| crystal | symmetry | system | experiment | method | result |
|---|---|---|---|---|---|
| WRe2I9 | P21/m | - | - | HSE06 | computed direct band gap 0.40 eV |
| tetragonal LaMg2TaO6 (lanthanum magnesium tantalum oxide) | P4_2/n, #86 | - | - | r2SCAN | cell volume per atom 11.7 Å^3/atom |
| triclinic YCaSi2Te6 | P-1, #2 | - | - | r²SCAN+rVV10 | modulus of rigidity 16 GPa; modulus of elasticity 41 GPa |
| cubic BeRh2O4 (beryllium rhodium oxide) | Fd-3m, #227 | - | - | r2SCAN | bulk modulus 220 GPa |
| hexagonal Co3Si (cobalt silicide) | P6_3/mmc, #194 | - | - | r2SCAN | mass density 8.03 g cm⁻³; energy above the lowest-energy combination of other phases 96 meV per atom; cohesive energy 4.86 eV atom⁻¹; Fermi-level density of states 0.57 per eV per atom |
| monoclinic Mo24Si47 (molybdenum silicide) | C2, #5 | without spin polarization | - | r2SCAN | cell volume per atom 13.4 Å^3/atom |
| tetragonal YAgCs2Br4Cl2 | I4/mmm, #139 | - | - | r²SCAN+rVV10 | computed electronic band gap 4.02 eV |
| orthorhombic CoZnB (cobalt zinc boride) | Cmcm, #63 | (010) surface plane | - | r2SCAN | WF 4.22 eV |
| monoclinic Hf4O10C | P2_1, #4 | - | - | r2SCAN | mass density 8.47 g cm⁻³; energy above the lowest-energy combination of other phases 101 meV per atom; cohesive energy 7.31 eV atom⁻¹ |
| tetragonal Ta24CsSi6Te24 | P4/m, #83 | - | - | r²SCAN+rVV10 | formation energy -0.60 eV atom⁻¹ |
| tetragonal SrLi2GeS4 | I-42m, #121 | - | volume 20.73 Å³/atom (293 K, diffraction) | r2SCAN | cell volume per atom 21.0 Å^3/atom |
| CaIrGe | P4/nmm | (001) surface | - | r2SCAN | WF 2.36 eV |
| hexagonal Hf6Sn3C4 (hafnium tin carbide) | P6_3/mmc, #194 | - | - | PBEsol | magnetic moment 0.00 μB per atom |
| monoclinic SnInScHgS6 | P2/c, #13 | (010) surface plane | - | r²SCAN+rVV10 | surface energy 0.48 J/m2 |
| tetragonal BaBeTe2 (barium beryllium telluride) | I-42d, #122 | - | - | r2SCAN | formation energy -1.15 eV atom⁻¹ |
| trigonal TaPbO2N | P3_1, #144 | - | - | r2SCAN | modulus of rigidity 68 GPa; modulus of elasticity 172 GPa |